DFT results

With DFT-PBEsol, we obtain for VPbAsO$_6$ (P312, No. 149) a volume of 12.7 Å³/atom. Calculations on SrCO3 (R3m) (-1.5% biaxial strain in the (11-20) plane) with DFT-HSE06 yield a volume of 12.9 Å³/atom. In the lab, unstrained SrCO3 (Pnma) shows a volume of 12.95 Å³/atom (diffraction). With HSE12s, we obtain for Ag$_4$Mg$_2$La (I4/mmm, No. 139) a volume of 21.4 Å³/atom. With WC, we obtain for AlZn$_3$ (Pm$\bar{3}$m, No. 221) a volume of 14.2 Å³/atom. With PET-OMAD-S (machine-learned potential), we obtain for Al$_3$ZnY$_2$ (P3m1, No. 156) a volume of 20.2 Å³/atom. Calculations on Al$_3$GaAs$_2$PSb (Cm, No. 8) with HSE12s yield a volume of 23.6 Å³/atom. Calculations on CoV$_2$ (I4/mcm, No. 140) with MACE-MPA-0 (machine-learned potential) yield a volume of 12.5 Å³/atom. Calculations on AlCuY (P$\bar{6}$2m, No. 189) with LAK yield a volume of 19.6 Å³/atom. Calculations on AlB$_2$P$_2$As (Imm2, No. 44) (+1% biaxial strain in the (100) plane) with MACE-MPA-0 (machine-learned potential) yield a volume of 15.2 Å³/atom. With DFT (LDA), we obtain for PdNiBi (P-62m) a volume of 16.8 Å³/atom. With GFN1-xTB (tight binding), we obtain for Si$_7$C (P$\bar{4}$m2, No. 115) a volume of 18.8 Å³/atom. With DFT-r2SCAN, we obtain for VSb2 (I4/mcm) (-3% biaxial strain in the (110) plane) a volume of 19.2 Å³/atom. In experiments on unstrained VSb2 (I4/mcm), the volume is 20.18 Å³/atom (293 K, diffraction). Calculations on In$_2$Ag$_2$Se$_3$Te (C2, No. 5) with DFT-r2SCAN yield a volume of 29.5 Å³/atom. Calculations on ZnMg$_3$O$_4$ (P$\bar{4}$3m, No. 215) (at 16 GPa) with DFT-r2SCAN yield a volume of 10.7 Å³/atom. With DFT (LDA), we obtain for AgNb$_8$ (I4/mmm, No. 139) a volume of 17.2 Å³/atom. With DFT-PBEsol, we obtain for Li$_2$KPO$_3$S (Cm, No. 8) a volume of 14.0 Å³/atom. With DFT-r2SCAN, we obtain for WLi$_3$O$_3$F$_3$ (R3, No. 146) a volume of 10.2 Å³/atom. With AM05, we obtain for NbN (Cm, No. 8) a volume of 11.8 Å³/atom. Experiment gives NbN (Fm-3m) a volume of 10.50 Å³/atom (diffraction). With HSEsol, we obtain for VReAs (P4/nmm) a volume of 15.1 Å³/atom. With PET-MAD-S 1.6 (machine-learned potential), we obtain for Tl$_2$YLaS$_4$ (P2/m, No. 10) a volume of 27.8 Å³/atom. Calculations on Mo$_6$As$_5$P (P$\bar{6}$2m, No. 189) with WC yield a volume of 15.7 Å³/atom. With DFT-r2SCAN, we obtain for Zn$_2$NbTi$_3$ (P4/mmm, No. 123) a volume of 16.1 Å³/atom. With EAM (force field), we obtain for CuMo$_2$Ti$_3$ (P4/mmm, No. 123) a volume of 16.0 Å³/atom. Calculations on ScYTl2Te3S (Pm) with DFT-PBEsol yield a volume of 29.7 Å³/atom. With DFT-PBEsol, we obtain for AlLu$_3$N (Pm$\bar{3}$m, No. 221) a volume of 19.3 Å³/atom. With DFT (LDA), we obtain for ScTiCu (P4/nmm) a volume of 16.1 Å³/atom. Calculations on In2BiSbSe4 (P2/m) (-1.6% biaxial strain in the (001) plane) with PET-OMAD-S (machine-learned potential) yield a volume of 26.6 Å³/atom. With DFT-HSE06, we obtain for W$_5$TaTi$_2$ (C2/m, No. 12) (+4.5% biaxial strain in the (001) plane) a volume of 16.8 Å³/atom. With DFT-r2SCAN, we obtain for Mg$_2$Ca$_2$Se$_3$S (Amm2, No. 38) a volume of 24.8 Å³/atom. Calculations on BaNb2O6 (C2/m) with mBEEF yield a volume of 15.8 Å³/atom. As measured, BaNb2O6 (P21/c) has a volume of 13.86 Å³/atom (diffraction). With EAM (force field), we obtain for AuAg$_2$Pt (P4/mmm, No. 123) a volume of 16.1 Å³/atom. With PET-OMAD-S (machine-learned potential), we obtain for InHCl (I4/mmm, No. 139) (remark: doubtful: it relaxed to a cell whose proportions differ from the given one's by over 8%) a volume of 25.0 Å³/atom.